TaSe$_{2}$ in R$\bar{3}$m, (0001)-plane biaxial strain: +3%, cell clamped out of plane
functional: LDA
calculated band gap: 0.0 eV
measured: unstrained TaSe2 (P63/mmc): band gap = 0 eV (a metal, no gap)

RuAuCaSi$_{2}$ in I$\bar{4}$m2
functional: WC
remark: doubtful: it includes the strain energy of another functional's geometry
formation energy: -0.6 eV/atom